First-principles data

Ti4CoPd intermetallic (space group P4/mmm) by SOGGA => atomic volume 14.5 Å3/atom
ZrHgCu2S2Te2 (space group C2) by HSE06 hybrid DFT => shortest bond length from S to its first coordination sphere 2.330 Å, longest S–X distance (X = first-shell neighbor) 2.646 Å
CoPd4 intermetallic (space group I4/m), spins ferromagnetic by DFT (PBEsol) => electronic density of states near the Fermi level (within about 0.4 eV) 1.334 states/eV per atom, spin polarization ratio near the Fermi energy -45.61 %, largest local spin magnetic moment μ_spin 2.121 Bohr magnetons
CoCu3Ni3 (space group Imm2) by DFT (PBEsol) => formation energy from the elements 0.05 eV atom⁻¹
zinc-blende HgSe (space group F-43m), +3.6% shear strain between [110] and [001] by DFT-LDA => total energy per atom referenced to zero strain 2.559 meV atom⁻¹, σ_shear 0.816 GPa
manganese silicide (Mn3Si) (space group Fm-3m) by v2-sregTM => electronic density of states near the Fermi level (within about 0.2 eV) 0.555 states/eV per atom, avg. Fermi velocity vF 2.452 10⁵ m/s, spin polarization ratio near the Fermi energy -60.28 %, largest local spin magnetic moment μ_spin 1.468 Bohr magnetons [measured: ordered moment 0.19 μB (single crystal, for Mn, single-crystal neutron diffraction)]
Co2LiSbSe4 (space group I-42m) by r2SCAN meta-GGA => volumetric mass density 5.253 g cm⁻³, average nearest-neighbor distance 2.363 Å, unit-cell parameter a 5.461 Å, cell parameter along the c axis 11.92 Å, mean Co-site bond distance (CN = 4) 2.274 Å
LuSbO4 (space group I41/a) by r²SCAN+D3(BJ) => me* 0.37 m_0